Within PBE, Pt4Bi7Sb (space group R3) is found to have a density of states within about 0.4 eV of the Fermi level of 0.342 states/eV per atom.
YZnGaO4 (space group No. 160) (biaxially strained by -1.6% in the (10-10) plane) was studied in PBE, where its mean electron effective mass equals 0.35 electron masses.
Within RPBE+U, Zn2TiSnO6 (space group No. 12) is found to have a theoretical band gap of 2.31 eV.
LuSe (space group No. 186) was studied in BLYP (remark: doubtful: it includes the strain energy of another functional's geometry), where its formation energy equals -1.17 eV per atom.
Within r2SCAN, Ga2AsCl (space group Pmn21) is found to have a volume of 26.4 Å³ per atom.
Within PW91, RhCo (space group No. 164) is found to have a density of states within about 0.2 eV of the Fermi level of 1.417 states/eV per atom, a spin polarisation near the Fermi level of -20.95 % and a largest spin moment on one atom of 1.703 μB.
Within mBJ, PbTe2O5 (space group No. 14) is found to have a hole mass (harmonic mean over directions) of 1.843 m_e.
IrPtGeSi (space group No. 11) (uniaxial strain ε = -4.5% along [010]) was studied in MACE-MPA-0 (machine-learned potential), where its volume equals 15.4 Å³ per atom.
Within PBE, Mn6IrNi (space group P-6m2) (on the lattice of Mn6IrPt) is found to have a mean distance to the nearest neighbour of 2.467 Å and a mean distance from the Ni site to its 12 nearest neighbours of 2.584 Å.
La2YAl3O9 (space group P4/mmm) was studied in PBEsol, where its theoretical band gap equals 3.15 eV.
Ni4AgCuBi2 (space group No. 6) was studied in PET-OMat-S (machine-learned potential) (remark: doubtful: it relaxed to a cell whose proportions differ from the given one's by over 8%; without LO-TO splitting), where its highest zone-center phonon frequency equals 243 cm⁻¹.
Within PBE+D3(BJ), HfTe2 (space group P-3m1) is found to have a density of 8.408 g/cm³, a mean distance to the nearest neighbour of 2.870 Å, a lattice constant a of 3.883 Å, a lattice constant c of 6.561 Å and a mean distance from the Hf site to its 6 nearest neighbours of 2.870 Å. When it is measured, a = 3.95, c = 6.69 Å (1T).
Be2Cr2Co (space group No. 58) was studied in PBE, where its lattice constant a equals 7.677 Å, its lattice constant b equals 10.49 Å and its lattice constant c equals 2.452 Å.
Within PBEsol, a two-dimensional (2D) nanosheet of WSe2 is found to have an electron affinity of 3.47 eV.
AlNbO4 (space group P-4m2) was studied in MS2, where its formation energy equals -2.70 eV per atom.
HfNiSi4 (space group No. 13) was studied in PBE, where its density of states within about 0.4 eV of the Fermi level equals 0.314 states/eV per atom.
Sn2W2S7Se (space group No. 156) was studied in LDA, where its density of states within about 0.4 eV of the Fermi level equals 0.190 states/eV per atom.
Within r2SCAN0, AlN (space group No. 225) is found to have a theoretical band gap of 7.31 eV. In experiments on AlN (phase not stated), the band gap is 6.3 eV (5 K).
WSi3C4 (space group No. 156) was studied in r2SCAN, where its lowest optical phonon at the zone centre (negative if imaginary) equals 62.18 cm⁻¹.
MgZnO2 (space group No. 160) (biaxially strained by +1.2% in the (0001) plane) was studied in PBEsol, where its volume equals 12.0 Å³ per atom.
Within r2SCAN, RbSnBr3 (space group No. 221) is found to have a theoretical smallest direct gap of 0.621 eV.
Within SevenNet-0 (machine-learned potential), ScCu (space group No. 221) (using the ScAg cell parameters) is found to have a bulk modulus of 43 GPa.
Al6P4SbAs (space group No. 8) was studied in PBEsol, where its lattice constant a equals 6.876 Å, its lattice constant b equals 11.91 Å, its lattice constant c equals 6.876 Å, its density equals 3.016 g/cm³, its mean distance to the nearest neighbour equals 2.397 Å and its β of the conventional cell equals 109.4 °.
Ni3PdGe4 (space group No. 6) (shear strain of +4.5% between the [001] and [010] directions) was studied in PW91, where its density of states within about 0.2 eV of the Fermi level equals 0.325 states/eV per atom.
Zr5CN4 (space group No. 87) was studied in PBEsol, where its density of states at the Fermi level equals 0.268 states/eV per atom.
L11 CoPt (space group No. 166) (uniaxial strain ε = -4.5% along [0001]) was studied in PBEsol, where its density of states within about 0.2 eV of the Fermi level equals 1.112 states/eV per atom, its mean Fermi velocity equals 3.731 10⁵ m/s, its spin polarisation near the Fermi level equals -64.63 %, its largest spin moment on one atom equals 1.815 μB and its uniaxial stress, positive in tension equals -17.98 GPa. Experimentally, unstrained CoPt (CuAuI type, P4/mmm) has an ordered moment of 1.6 μB (for Co, ordered).
Within LDA, MoAl2 (space group Fm-3m) (remark: doubtful) is found to have a net magnetic moment of 0.00 μB per atom.
4H-SiC (space group P63mc) was studied in PBE0@PBE, where its theoretical band gap equals 3.84 eV. As measured, SiC (P63mc) has a band gap of 3.26 eV (4H polytype).
Within PBEsol, InAlO3 (space group No. 8) (biaxially strained by +0.8% in the (010) plane) is found to have a mean electron effective mass of 0.25 electron masses.
Within PET-MAD-S 1.6 (machine-learned potential), KLuF4 (space group No. 166) is found to have a formation energy of -3.97 eV per atom.
Ta3Nb (space group No. 225) was studied in PBEsol, where its bulk modulus equals 204 GPa.
Mo2PSe2 (space group No. 166) was studied in PBE+D3(BJ), where its volume equals 18.2 Å³ per atom.